Within r2SCAN, Ba$_2$PbWO$_6$ (space group I4/m) is found to have an average volume per atom of 16.2 Å3/atom. ZnSe (zinc selenide) (space group P4/nmm) ((001) in-plane biaxial strain of +1.5%) was studied in PBE+D3(BJ), where its E(ε) − E(0) equals 2.018 meV atom⁻¹ and its avg. in-plane stress (+ = tension) equals 1.022 GPa. Within r2SCAN, hexagonal perovskite rubidium nickel chloride is found to have a min. optical phonon freq. at Γ (imag. as negative) of 42.71 cm⁻¹. Within r2SCAN+rVV10, FeAuNi$_2$ (space group Pmma) is found to have a net spin moment of 1.18 μ_B/atom. Within PBEsol, GaBP$_2$ (space group P-4m2) is found to have a theoretical density of 3.825 g/cm3, a ⟨d$_{NN}$⟩ of 2.103 Å, a unit cell dimension a of 3.472 Å, a c lattice constant of 5.132 Å and a ⟨d$_{NN}$⟩ (Ga site, 4-fold coordination) of 2.290 Å. When GeTe (R3m) is measured, the optical gap is 0.8 eV (crystalline, approximate absorption edge, probably Burstein-shifted above the true gap). Within PBE0, cubic GeTe (space group Fm-3m) (remark: doubtful: the step to a band edge, which was taken from another method's bands, may not hold here) is found to have a calculated bandgap of 1.15 eV. Al$_2$TaNbO$_8$ (space group Pnc2) ((100) in-plane biaxial strain of +1.5%) was studied in HSE06@PBE, where its calculated bandgap equals 4.89 eV. Within r2SCAN, In$_6$ClBr$_5$ (space group C2/m) (remark: doubtful) is found to have a reciprocal of the direction-averaged inverse hole effective mass of 0.276 m_e. ordered Ga$_{0.5}$Al$_{0.5}$N (space group P3m1) was studied in PBE, where its min. optical phonon freq. at Γ (imag. as negative) equals 182.8 cm⁻¹. Measurements on In0.5Ga0.5N (alloy, wurtzite, P63mc) find a band gap of 1.75 eV (film, 295 K, optical absorption). ordered In$_{0.5}$Ga$_{0.5}$N (space group Cm) (under uniaxial strain of -3% in the [001] direction) was studied in HSE06@PBE, where its calculated lowest direct band-gap energy E$_{dir}$ equals 1.539 eV. Within PBE, TaNb6N7 (space group P-6m2) (+2.4% biaxial strain in the (0001) plane, other dimensions held) is found to have an E(ε) − E(0) of 28.27 meV atom⁻¹ and an avg. in-plane stress (+ = tension) of 16.69 GPa. CuMnSb (space group I-4m2) (+2% equibiaxial strain in (100), other strain components zero) was studied in rev-vdW-DF2 (remark: doubtful: the average over energy may be far from the value at the Fermi level itself, and can even change the other way), where its DOS within ~0.4 eV of E$_F$ equals 0.416 states/eV per atom. In the lab, BaSnO3 (cubic perovskite, Pm-3m) shows an electron mass of 0.19 m_e (film, 1.6e+19 carriers per cm³, n-type, at or below this carrier density). cubic BaSnO3 (space group Pm-3m) was studied in GLLB-SC, where its m$_e$* equals 0.23 m_e. Within GW (G₀W₀@LDA), HfSnO$_4$ (space group P-4m2) is found to have a calculated lowest direct band-gap energy E$_{dir}$ of 3.530 eV. Within GFN1-xTB (tight binding), ordered Ge$_{0.75}$Si$_{0.25}$ (space group P-4m2) (under uniaxial strain of -0.75% in the [100] direction) is found to have an average volume per atom of 23.6 Å3/atom. Within SevenNet-l3i5 (machine-learned potential), BaH2GeO4 (space group I-42d) is found to have an E$_{form}$ of -1.82 eV atom⁻¹. Within PBEsol, PbH$_2$GeO$_4$ (space group I-42d) is found to have a reciprocal of the direction-averaged inverse hole effective mass of 1.916 m_e. When CdGa2Se4 (I-4) is measured, the density is 5.32 g/cm³ (defect chalcopyrite) and a = 5.73 Å (thiogallate type (defect chalcopyrite)). Within PBE, defect chalcopyrite cadmium gallium selenide is found to have a theoretical density of 4.985 g/cm3, a ⟨d$_{NN}$⟩ of 2.489 Å, a unit cell dimension a of 5.869 Å, a c lattice constant of 10.98 Å and a ⟨d$_{NN}$⟩ (Se site, 3-fold coordination) of 2.533 Å. Within SevenNet-l3i5 (machine-learned potential), PbZnSeTe (space group P3m1) (remark: without LO-TO splitting) is found to have a highest Γ-point phonon frequency of 176 cm⁻¹. NaAuC$_2$N$_2$ (space group R-3) was studied in r2SCAN, where its m$_e$* equals 0.26 m_e. Within PBEsol, Ni7Al2Sn2 (space group P-6m2) is found to have a theoretical density of 8.098 g/cm3, a ⟨d$_{NN}$⟩ of 2.394 Å, a unit cell dimension a of 4.111 Å, a c lattice constant of 9.837 Å and a ⟨d$_{NN}$⟩ (Sn site, 10-fold coordination) of 2.602 Å. Experiment gives GaN (wurtzite, P63mc) at ambient pressure a band gap of 3.44 eV (300 K). Within GW (G₀W₀@PBE), wurtzite GaN (space group P63mc) (at 8 GPa) is found to have a calculated bandgap of 3.25 eV. Within PBEsol, Cs$_3$RbClI$_3$ (space group R-3m) is found to have a compression modulus of 14 GPa. BaMo$_6$S$_8$ (space group R-3) (+1.6% equibiaxial strain in (0001), other strain components zero) was studied in PET-OMat-S (machine-learned potential), where its E(ε) − E(0) equals 3.077 meV atom⁻¹ and its avg. in-plane stress (+ = tension) equals 1.464 GPa.